Computed values

At the hybrid DFT (HSE06) level, Al$_5$PSb$_4$ in I-4, no. 82 shows a theoretical band gap E$_g$ of 1.79 eV.
According to DFT (LDA), Ga$_4$P$_3$N in Cm, no. 8 has a theoretical band gap E$_g$ of 0.00 eV.
Measurements on SrZnO2 (Pnma) find a band gap of 3.95 eV (nanostructure, optical absorption edge). According to SCAN+rVV10, SrZnO$_2$ in P3$_1$21, no. 152 has a theoretical band gap E$_g$ of 2.65 eV.
At the hybrid DFT (HSE06) level, Li$_3$YSc$_2$S$_3$Te$_3$ in P31m, no. 157 (-1.6% biaxial strain in the (10-10) plane) shows a theoretical band gap E$_g$ of 1.96 eV.
Measurements on unstrained LiZnP (F-43m) find a band gap of 2.12 eV (95 K). According to hybrid DFT (HSE06), half-Heusler LiZnP (-1% biaxial strain in the (111) plane) has a theoretical band gap E$_g$ of 1.89 eV.
At the hybrid DFT (HSE06) level, CaZn3Te4 in Pm shows a theoretical band gap E$_g$ of 1.92 eV.
At the hybrid DFT (HSE06) level, GaAlN2 in R3m (+2% biaxial strain in the (10-10) plane, other dimensions held) shows a theoretical band gap E$_g$ of 3.51 eV.
At the DFT (PBEsol) level, Sr2AuP in Fm-3m shows a theoretical band gap E$_g$ of 0.49 eV.
According to mTASK, NaGaO$_2$ in I-42d, no. 122 (-3% biaxial strain in the (100) plane) has a theoretical band gap E$_g$ of 5.31 eV.
At the hybrid DFT (HSE06) level, Ga$_3$BN$_2$P$_2$ in P-4m2, no. 115 shows a theoretical band gap E$_g$ of 1.08 eV.
At the MS2 level, KSrSCl in R3m shows a theoretical band gap E$_g$ of 3.77 eV.
At the BEEF-vdW level, SrCa$_3$N$_4$H$_2$ in P1, no. 1 shows a theoretical band gap E$_g$ of 0.00 eV.
According to B1WC, InGa$_6$P$_4$Sb$_3$ in Cm, no. 8 has a theoretical band gap E$_g$ of 0.76 eV.
At the hybrid DFT (HSE06) level, SrRhCoAs2 in I-4m2 shows a theoretical band gap E$_g$ of 0.00 eV.
At the rSCAN level, GaBP$_2$ in P-4m2, no. 115 (-1.2% biaxial strain in the (110) plane) shows a theoretical band gap E$_g$ of 0.63 eV.
At the DD-RSH-CAM+SOC level, CsClF$_6$ in R-3, no. 148 (-1.6% biaxial strain in the (0001) plane) shows a theoretical band gap E$_g$ of 6.97 eV.